Zr5CuSn3 (P63/mcm): calculated and measured properties

Lattice constant c: calculated: r²SCAN 5.879 Å; GGA-PBEsol 5.805 Å; GGA-PBE 5.889 Å | lab: 5.868 Å (X-ray diffraction)
Lattice constant a: calculated: GGA-PBE 8.672 Å; GGA-PBEsol 8.556 Å; r²SCAN 8.647 Å | lab: 8.6 Å (X-ray diffraction)